Rb2Ca2US6 [#12] / r2SCAN+rVV10 / calculated band gap 1.31 eV
Zr2IrAl3 [#166] / DFT (r2SCAN) / interband ε2 (3 eV) 9.7 / interband ε2 (5 eV) 10
Rb3Pu3SnSe8 [#166] / r2SCAN+rVV10 / sizes of spin moments (with spin-orbit coupling, Pu) 4.52 μB / net spin moment (with spin-orbit coupling) 14.00 μB per formula unit
MnPd7P2 [#139] / DFT (r2SCAN) / site moments (Mn) 4.31 μB
Cs3Li2PuBr9 [P-3m1] / r2SCAN+U / largest spin moment within a sphere 4.04 μB
ZnGaAlTe3Se [#1] / hybrid DFT (HSE06) / calculated least direct gap 2.45 eV / calculated band gap with spin-orbit coupling 1.90 eV / calculated least direct gap with spin-orbit coupling 2.20 eV
AcAuSbH [#156] / DFT (r2SCAN) / volume 22.5 Å³/atom
Y2ScIr2 [#12] / DFT (r2SCAN) / reflectance (450 nm) 47 % / reflectance (550 nm) 51 % / reflectance (633 nm) 53 % / reflectance (650 nm) 53 %
MnAl3 [#136] / DFT (r2SCAN) / reflectance (450 nm) 49 % / reflectance (550 nm) 50 % / reflectance (633 nm) 49 % / reflectance (650 nm) 49 %
SrAgPaS4 [Imma] / r2SCAN+rVV10 / mean Bader charge (Ag) 0.46 e / mean Bader charge (Sr) 1.54 e / mean Bader charge (Pa) 2.35 e / mean Bader charge (S) -1.09 e
AgBiSn2Se4 [#10] / r2SCAN+rVV10 (remark: metallic, and in good metals electrons carry most of the heat) / bulk over shear modulus 2.54 / longitudinal sound speed 3.62 km/s / transverse sound speed 1.84 km/s / mean sound speed 2.06 km/s / Debye temperature 208 K / minimum lattice thermal conductivity 0.47 W/(m K)
KHS2O7 [P21/c] / DFT (r2SCAN) / field gradient Vzz (K) -1.29 ×10²¹ V/m² / field gradient's asymmetry (K) 0.13 / quadrupole coupling size (K) 1.88 MHz / highest NQR line (K) 0.943 MHz / field gradient Vzz (H) 2.19 ×10²¹ V/m² / field gradient's asymmetry (H) 0.18
cobalt metavanadate (CoV2O6) [#15] / r2SCAN+U / volume 13.3 Å³/atom [measured: CoV2O6 (C2): volume = 11.12 Å³/atom (diffraction)]
C9H10Br2N2O3 [#2] / r2SCAN+rVV10 / formation energy -0.29 eV/atom
CaCu3In2 [Cmcm] / DFT (r2SCAN) / states at the Fermi level per eV per atom of its element (Ca 3d) 0.44 / states at the Fermi level per eV per atom of its element (Cu 3d) 0.10 / states at the Fermi level per eV per atom of its element (In 5s) 0.065 / states at the Fermi level per eV per atom of its element (In 5p) 0.54
CuFeCr4Se4S4 [#216] / DFT (r2SCAN) / volume 18.9 Å³/atom